First-principles data

SbAsP2 in P1, sheet, 2 layers by PBE+D3(BJ) (remark: doubtful) → electron affinity χ 3.59 eV
ScBi2FeO6 in R3 by r2SCAN+rVV10 (remark: not the ground state) → heat of formation -2.06 eV atom⁻¹
Sr2CuO4, (001)-cut slab, ca. 12 Å thick, in the ordered crystal's own setting by PBEsol → workfunction 3.83 eV
Ge2Si3 in Cm, As_{Si} (site 4 of 6), 1 in every 18 substituted by r2SCAN → energy of substitution 0.63 eV
alumina in R-3, O_{i}[0], 40 atoms/cell by PBEsol → maximum host-atom displacement 0.476 Å
Ti2CN in C2/m by PBE+U → DOS near E_F (about ±0.4 eV) 0.291 states/eV per atom
MoPt2 in Immm, (0 0 1) surface, 12.4 Å slab by PBEsol → surface formation energy 2.70 J/m^2
niobium disilicide in P3212 by PBEsol → unit-cell edge length a 4.769 Å, c lattice constant 6.566 Å
hafnium oxide in Pca21, (0 1 0) surface, 10.1 Å slab by LDA (remark: doubtful: it includes the strain energy of another functional's geometry) → surface formation energy 2.32 J/m^2
MgZnO2 in R-3m, v_{Zn}[0], -1.6% equibiaxial strain in (0001) ∥ cubic {111}, supercell size: 28 atoms by LDA (VWN) (remark: doubtful: the moment doesn't fit the electron count, so bands are partly filled on this k-mesh) → calculated widest band gap in the vicinity of the Fermi level 2.816 eV, calculated E_gap (HOMO-LUMO) 0.000 eV [experiment: MgZnO2 (alloy, P63mc): band gap = 4.5 eV (film)]
PtCdSb3 in I4mm by r2SCAN (remark: doubtful: it includes the strain energy of another functional's geometry) → heat of formation 0.11 eV atom⁻¹
W2Mo2S7Se in P3m1, V substituting for Mo (next to 3 S and 3 Se), 25% V by vdW-DF-C09 (remark: doubtful: the moment doesn't fit the electron count, so bands are partly filled on this k-mesh) → net spin magnetic moment per cell 0.750 μ_B, largest on-site spin moment 0.714 μ_B
BeZnO2 in P3m1, (11-20) surface, 5.9 Å film by PW91 (remark: doubtful: it includes the strain energy of another functional's geometry) → surface formation energy 0.91 J/m^2
GaBN2 in R3m, (11-20) surface, 7.2 Å film by PET-OMat-S (machine-learned potential) → surface formation energy 0.80 J/m^2
Ge2Si in C2/m, (100) surface, 6.0 Å film, hydrogen-capped by PET-OMAD-S (machine-learned potential) → E_surf with the bulk solid and H2 molecules as reference states 0.229 J/m^2
WCoIr in Imma by r2SCAN → DOS near E_F (about ±0.4 eV) 0.936 states/eV per atom, spin polarization around the Fermi energy -26.27 %, largest on-site spin moment 1.575 μ_B
GaBP2 in P-4m2 by SevenNet-0 (machine-learned potential) → shear modulus (VRH average) 32.66 GPa, polycrystalline Young's modulus (Hill) 88.19 GPa, ν_H 0.350, v_L (polycrystal) 6.125 km/s, transverse acoustic velocity v_T in polycrystalline form 2.942 km/s, elastic Debye temperature θ_D 393.5 K
rock-salt thorium mononitride in Fm-3m, (0 0 1) surface, 5.1 Å slab by r2SCAN+rVV10 → workfunction 3.39 eV [experiment: ThN (Fm-3m): work function = 3.1 eV]
Mg4CdSe5 in R3m by PBE → unit-cell edge length a 4.269 Å, c lattice constant 52.22 Å, ρ_calc 3.654 g/cm³, average nearest-neighbor distance ⟨d_NN⟩ 2.602 Å, minimum nearest-neighbour distance 2.593 Å
Fe3CoNi2Sn6 in Cmmm by LDA → net magnetic moment μ 0.45 μ_B/atom
In4AlP5 in I-4 by PBE+D3(BJ) → electron effective mass 0.07 m₀
SnGeSe4 in P2/m, freestanding sheet, layer number N = 1 by rev-vdW-DF2 → heat of formation -0.14 eV atom⁻¹
Ti4Ta2MoWSi8 in Amm2 by r2SCAN → heat of formation -0.33 eV atom⁻¹
ZrVSe4 in Pc, Va_{Se}[0] (site 1 of 4), 24 atoms/cell by PBEsol → DOS near E_F (about ±0.4 eV) 0.376 states/eV per atom, spin polarization around the Fermi energy 82.60 %, net spin magnetic moment per cell 6 μ_B, largest on-site spin moment 1.555 μ_B
silica in P6322 by PBEsol → unit-cell edge length a 5.077 Å, c lattice constant 8.602 Å [experiment: a = 5.01 Å (β-tridymite (intermediate))]
selenium monosulfide in C2, S_{Se}[0] (site 1 of 2), 24 atoms/cell by PBE → calculated widest band gap in the vicinity of the Fermi level 1.038 eV, calculated E_gap (HOMO-LUMO) 1.038 eV
Heusler MnCo2Ge, (1 1 0) surface, 6.0 Å slab by PET-OMat-S (machine-learned potential) → surface formation energy 1.91 J/m^2
Ga4AlPAs4 in Imm2 by r2SCANh → calculated E_gap 1.96 eV
CoNi2Sn2S2 in C2/m by PBEsol → ρ_calc 7.307 g/cm³, average nearest-neighbor distance ⟨d_NN⟩ 2.304 Å, unit-cell edge length a 9.261 Å, lattice constant b 5.389 Å, c lattice constant 5.300 Å, lattice angle β of the conventional cell 124.8 deg
HfSSe in P3m1 by HSE06 → calculated direct band gap 2.387 eV
AuInSn2 in P4/mmm, (1 1 0) surface, 9.7 Å slab by r2SCAN → workfunction 4.23 eV
CaGa in Cmcm, (1 0 0) surface, 3.9 Å slab by PW91 → DOS near E_F (about ±0.2 eV) 0.454 states/eV per atom